Formula & Space group & System & measured & Method & Remark & Result \\
\hline
AlSb (aluminum antimonide) & - & (110)-oriented surface, film thickness 6.6 Å & - & r2SCAN+D3(BJ) & - & E$_{surf}$ 0.81 J m⁻² \\
ZrTiInN & P$\bar{6}$m2 & neutral indium-site vacancy (next to 6 In and 6 Ti), relative to the pure elements, supercell of 32 atoms & - & r2SCAN+D3(BJ) & - & defect formation energy 2.64 eV \\
Ge$_{2}$SiN$_{4}$(010) & P2$_{1}$/m & film thickness 7.6 Å & - & HSE06@PBE & - & ionization potential (IP) 6.77 eV \\
YBi$_{2}$O$_{4}$Br & P4/mmm & selenium-on-bromine substitution, site fraction 1/4 & - & r²SCAN & doubtful & total spin magnetic moment of the cell 1 μ_B; highest spin magnetic moment among all atomic sites 0.641 μ_B \\
CdAs & - & (010) film, about 8 Å thick & - & HSE06 & - & ionization potential (IP) 4.93 eV \\
In2AlAs2Sb & Imm2 & (010) surface, 8.6 Å film & - & PBEsol & - & E$_{surf}$ 0.57 J m⁻² \\
MgZn3S3Se & Pm & - & - & r²SCAN & - & average volume per atom 21.1 Å^3/atom \\
MoCoNiSi$_{3}$(11$\bar{2}$0) & R3m & film thickness 3.8 Å & - & PBE & - & work function Φ 4.80 eV \\
WO3 & Pm-3m & neutral H interstitial, 32-atom cell, W-rich & - & r²SCAN & doubtful: it includes the strain energy of another functional's geometry & defect formation energy 2.32 eV \\
spinel cadmium indate & - & - & volume = 13.75 Å³/atom (diffraction) & SevenNet-l3i5 (machine-learned potential) & - & average volume per atom 14.5 Å^3/atom \\
ordered GeS$_{0.25}$Se$_{0.75}$ & - & nanosheet & - & r²SCAN & - & ionization potential (IP) 4.34 eV \\
Ga (gallium) & R$\bar{3}$m & (0001)-oriented surface, film thickness 12.3 Å & Ga (Cmce): mean surface energy = 0.77 J/m² (293 K) & r²SCAN & - & E$_{surf}$ 0.91 J m⁻² \\
scheelite-type lead tungstate & I4$_{1}$/a & - & volume = 15.28 Å³/atom (diffraction) & PBE & - & average volume per atom 15.7 Å^3/atom \\
ordered CoGe$_{0.25}$Si$_{0.75}$ & R3 & neutral cobalt-site vacancy (next to 6 Co, 1 Ge and 6 Si), relative to the pure elements, supercell of 32 atoms & - & SevenNet-0 (machine-learned potential) & - & defect formation energy 1.13 eV \\
β-indium monoselenide & - & nanosheet, 2-layer stack & InSe (layered, R3m): electron affinity = 4.45 eV (few layers) & LDA & - & electron affinity (EA) 4.99 eV \\
Al$_{4}$HfZrC$_{5}$ & R3m & neutral carbon-site vacancy (site 1 of 5), 33-atom simulation cell & - & PBE & - & mean outward displacement of first-shell atoms from the defect site 0.138 Å; maximum host-atom displacement 0.166 Å \\